DFT results

Nd$_{10}$OSe$_{14}$ (I4$_{1}$/acd) / DFT (PBE) / lattice constant c: 20.849 Å [experiment: a = 15.598, c = 20.629 Å (293 K, diffraction)]
CuCrO$_{2}$ (copper chromium oxide) (R-3m) / HSE06+D3 (remark: without LO-TO splitting) / top optical phonon: 735 cm⁻¹ [experiment: highest zone-centre phonon = 702.7 cm⁻¹ (3-layer polytype, powder, Raman)]
α-KHF$_{2}$ (I4/mcm) / MS2 / lattice constant a: 5.635 Å / lattice constant c: 6.782 Å [experiment: a = 5.67, c = 6.81 Å (tetragonal)]
KV$_{4}$O$_{10}$ (potassium vanadium oxide) (Cmcm) / PET-OMat, harmonic, on a structure that the potential relaxed and DFT didn't (remark: without LO-TO splitting) / top optical phonon: 1028 cm⁻¹
ZnWO4 (P2/c) / HSE06+D3 / highest phonon at Γ with LO-TO splitting: 940 cm⁻¹
LiBO$_{2}$ (P2$_{1}$/c) / r²SCAN0 / energy of formation: -2.6 eV per atom [experiment: formation enthalpy = -1019.2 kJ/mol (298.15 K)]
Ba$_{2}$YCu$_{3}$O$_{7}$ (barium yttrium copper oxide) (Pmmm) / vdW-DF3-opt2 / longitudinal speed of sound: 5.66 km/s / transverse speed of sound: 3.07 km/s / Debye temperature: 428 K [experiment: longitudinal speed of sound = 4.2 km/s (ceramic, 300 K), transverse speed of sound = 2.6 km/s (ceramic, 300 K), Debye temperature = 430 K (approximate value)]
NaB$_{15}$ (sodium boride) (Imma) / PBE0 / volume: 8 Å³ per atom [experiment: volume = 7.92 Å³/atom (diffraction)]
B2 YIr / r²SCAN+D3 / lattice constant a: 3.400 Å [experiment: a = 3.4 Å (diffraction)]
CsCeCdSe$_{3}$ (cesium cerium cadmium selenide) (Cmcm) / r²SCAN+rVV10 / energy of formation: -1.6 eV per atom
NaTl-type LiIn / PBE+D3 / longitudinal speed of sound: 3.30 km/s / transverse speed of sound: 1.58 km/s / Debye temperature: 175 K
cubic ZnTe / rVV10 / longitudinal speed of sound: 3.67 km/s / transverse speed of sound: 1.99 km/s / Debye temperature: 211 K [experiment: longitudinal speed of sound = 3.8 km/s (298 K), Debye temperature = 220 K]
zircon LuVO$_{4}$ / HSE06+D3 / computed least direct gap: 4.61 eV [experiment: band gap = 3.8 eV (single crystal)]
orthorhombic SrH$_{2}$ / HSE06 hybrid DFT / lattice constant a: 6.356 Å / lattice constant c: 7.282 Å [experiment: a = 6.361, b = 3.857, c = 7.303 Å (293 K, diffraction, on the paper's own axes)]
NbMn2 (P63/mmc) / DFT (PBE) / lattice constant a: 4.816 Å / lattice constant c: 7.922 Å [experiment: a = 4.89, c = 7.997 Å (C14 Laves, MgZn2-type, 300 K, single crystal XRD)]
LaAgSb$_{2}$ (lanthanum silver antimonide) (P4/nmm) / r²SCAN+D3 / volume: 26 Å³ per atom
CsGeI$_{3}$ (R3m), geometry optimized at the r²SCAN+rVV10 level / HSE06 with spin-orbit coupling / computed band gap: 1.0 eV [experiment: band gap = 1.6 eV]
barringerite (Fe$_{2}$P) / BEEF-vdW / spin moment of Fe: 2.29 μB [experiment: ordered moment = 2.2 μB (for Fe, the largest, at the site with five P neighbours, by neutron diffraction)]
MnP-type CrAs / BLYP / bulk modulus: 88 GPa
Sc$_{5}$Sn$_{3}$ intermetallic (P6$_{3}$/mcm) / rev-vdW-DF2 / volume: 23 Å³ per atom [experiment: volume = 22.85 Å³/atom (diffraction)]
beta-FeB / DFT (PBE) / energy of formation: -0.4 eV per atom [experiment: formation enthalpy = -71.13 kJ/mol, or -0.3686 eV/atom (298 K)]
nichromite (NiCr$_{2}$O$_{4}$) / HSE06+D3 (remark: D3 may have made this false) / lattice constant a: 8.295 Å [experiment: a = 8.32 Å (H1_1 (spinel type), diffraction)]
C15 LuFe$_{2}$ (Fd-3m) / revPBE+D3 / net moment: 1.0 μB per atom [experiment: saturation moment per atom = 0.95 μB (lower end of the range 2.85-3.00 quoted from two earlier measurements)]
ErPdSb (erbium palladium antimonide) (F-43m) / vdW-DF2 / bulk modulus: 74 GPa
AuBe5-type ZrNi$_{5}$ (F-43m) / BLYP / longitudinal speed of sound: 5.59 km/s / transverse speed of sound: 2.92 km/s / Debye temperature: 411 K [experiment: Debye temperature = 485 K (AuBe5 type)]
spinel MnFe$_{2}$O$_{4}$ / HSEsol / net moment: 0.7 μB per atom [experiment: saturation moment per atom = 0.65 μB (spinel, 0 K)]
alpha-Li$_{3}$N / SCAN / lattice constant a: 3.600 Å / lattice constant c: 3.849 Å [experiment: a = 3.665, c = 3.889 Å]
2H-WSe2 (P63/mmc) / r²SCAN+D3 / energy of formation: -0.6 eV per atom [experiment: formation enthalpy = -190 kJ/mol (at 298 K)]
marcasite-type RuP$_{2}$ / vdW-DF3-opt2 / volume: 15 Å³ per atom [experiment: volume = 14.42 Å³/atom (diffraction)]
CuNb$_{3}$O$_{8}$ (copper niobium oxide) (P2$_{1}$/c), structure relaxed at the r²SCAN level / an optimally tuned hybrid with spin-orbit coupling / computed band gap: 2.0 eV [experiment: band gap = 1.3 eV (300 K)]
rock-salt VO (Fm-3m) / r²SCAN0 (remark: in its own antiferromagnetic order) / net moment: 0.0 μB per atom
YCl3 (C2/m) / B3LYP (remark: it relaxed far from the starting structure) / energy of formation: -2.6 eV per atom [experiment: formation enthalpy = -1006 kJ/mol (298 K, solution calorimetry in 4 N HX)]